Computed values

Crystal  Space group  System  Theory  Result  observed
orthorhombic indium monosulfide  -  -  TASK  theoretical band gap 1.75 eV  band gap 2.07 eV (orthorhombic, 4.2 K)
TaSbO5  I4mm, No. 107  under 10 GPa  HSE06@PBE  theoretical lowest direct bandgap 3.748 eV  -
Ti3Mo2N5  R-3m, No. 166  -  PET-OMat-S (machine-learned potential)  Hill-averaged shear modulus GH 112.0 GPa; E_Hill 298.3 GPa; stiffness matrix element C11 435.1 GPa; stiffness matrix element C12 193.9 GPa; stiffness matrix element C13 245.9 GPa; stiffness matrix element C33 407.3 GPa  -
Pb3Se2Te  Immm, No. 71  uniaxially strained by -0.8% along [010]  GGA-PBE  average volume per atom 31.6 Å^3/atom  -
FePtPdNi  Pmmm  -1.5% biaxial strain in the (010) plane  GGA-PBEsol  average volume per atom 12.9 Å^3/atom  -
SnHfSi2O8  Imm2  -  r²SCAN  calculated density 6.627 g/cm³; mean nearest-neighbour distance 1.806 Å; lattice parameter a 6.345 Å; b lattice parameter 6.409 Å; cell parameter along the c axis 5.933 Å; mean distance between the hafnium site and the 6 closest atoms 2.042 Å  -
tungsten phosphide (WP)  P63mc, No. 186  -  r²SCAN  formation energy per atom 0.17 eV atom⁻¹  -
rhombohedral CrCl3  R-3  -  r2SCAN+rVV10  average volume per atom 22.1 Å^3/atom  CrCl3 (P3212): volume 22.60 Å³/atom (diffraction)